Calculated properties

hexagonal ordered Hf$_{0.5}$Zr$_{0.5}$O (P-6) / DFT-r2SCAN / total magnetic moment per atom 0.00 μ_B/atom
rhombohedral thallium aluminum fluoride Tl$_3$Al$_2$F$_9$ (R3m) / DFT-r2SCAN / total magnetic moment per atom 0.00 μ_B/atom
tetragonal strontium aluminum telluride SrAl$_2$Te$_4$ (I422) / DFT-HSE06 / total magnetic moment per atom 0.00 μ_B/atom
rhombohedral Nb$_2$PSe$_2$ (R-3m) / DFT-PBE / total magnetic moment per atom 0.00 μ_B/atom
Hf7Ti5Sb4As2 (P-4m2) / DFT-r2SCAN / total magnetic moment per atom 0.00 μ_B/atom
tetragonal Ta$_4$SiO$_{12}$ (I-4) / DFT-r2SCAN / total magnetic moment per atom 0.00 μ_B/atom
hexagonal SrLiSeI (P6$_3$mc) / DFT-PBE / total magnetic moment per atom 0.00 μ_B/atom
orthorhombic thallium copper gold sulfide TlCuAu$_2$S$_2$ (Cmce) / DFT-HSE06 / total magnetic moment per atom 0.00 μ_B/atom
tetragonal manganese iron fluoride Mn$_2$FeF$_6$ (P4$_2$/mnm) / PBE+U / total magnetic moment per atom 0.00 μ_B/atom
hexagonal iron molybdenum oxide Fe$_4$MoO$_8$ (P6$_3$mc) / r²SCAN+U / total magnetic moment per atom 0.62 μ_B/atom
ScNiSi (Pnma) / DFT-r2SCAN / total magnetic moment per atom 0.00 μ_B/atom
Mn3GaC (Pm-3m) / DFT-r2SCAN / total magnetic moment per atom 0.00 μ_B/atom; vs experimental value: saturation moment per atom = 0.852 μB (cubic perovskite, ferromagnetic cubic phase)
orthorhombic ferric antimonate (FeSbO$_4$) (Cmmm) / r²SCAN+U / total magnetic moment per atom 0.00 μ_B/atom
monoclinic europium tin iodide Eu$_3$SnI$_8$ (Pm) / r²SCAN+rVV10 (remark: the magnetic order is undecided) / total magnetic moment per atom 1.75 μ_B/atom
hexagonal BaSnB$_2$O$_6$ (P6$_3$/m) / DFT-r2SCAN / total magnetic moment per atom 0.00 μ_B/atom
ε-iron(III) oxyhydroxide / r²SCAN+U / total magnetic moment per atom 0.00 μ_B/atom
Cs2AgF4 (Cmce) / DFT-PBE / total magnetic moment per atom 0.14 μ_B/atom; vs experimental value: saturation moment per atom = 0.1286 μB (saturation magnetization)
rhombohedral cesium dysprosium magnesium sulfide CsDyMg$_2$S$_4$ (R-3m) / r²SCAN+rVV10 (remark: 4f moments left out) / total magnetic moment per atom 0.00 μ_B/atom
cubic Fe$_8$B$_{12}$O$_{29}$ (P-43m) / r²SCAN+U / total magnetic moment per atom 0.00 μ_B/atom
OsIn2Ga (P42/mnm) / DFT-PBE / total magnetic moment per atom 0.00 μ_B/atom
tetragonal Be$_3$S$_2$O$_8$Cl$_2$ (I-42d) / DFT-HSE06 / total magnetic moment per atom 0.00 μ_B/atom
hexagonal lithium aluminium oxide (LiAlO$_2$) (P6$_3$mc) / r²SCAN0 / total magnetic moment per atom 0.00 μ_B/atom
orthorhombic barium strontium mercury oxide BaSrHg$_2$O$_4$ (Pnnm) / DFT-r2SCAN / total magnetic moment per atom 0.00 μ_B/atom
monoclinic gadolinium copper oxide GdCu$_2$O$_4$ (C2/c) / DFT-r2SCAN / total magnetic moment per atom 0.00 μ_B/atom